Simulation summary

With PBE, we obtain for monoclinic ZnWO4 ((100) biaxial strain, ε_∥ = +2%, ε_⊥ = 0) an electron band mass of 1.29 mₑ.
With PBE, we obtain for trigonal YbCrMnBi2 (P3m1) ((0001) biaxial strain, ε = +2%) (remark: 4f moments left out) a magnetic moment per atom of 0.1 μB/atom.
Calculations on MgCu2-type ScFe2 with PBEsol yield a magnetic moment per atom of 0.8 μB/atom. As measured, ScFe2 (P63/mmc) has a saturation moment per atom of 0.7733 μB (powder, 4 K, magnetometry).
Calculations on hexagonal InNiO3 (P6_3/mmc) with r2SCAN (remark: doubtful) yield a N(E) within ~0.2 eV of E_F of 0.327 states/eV per atom.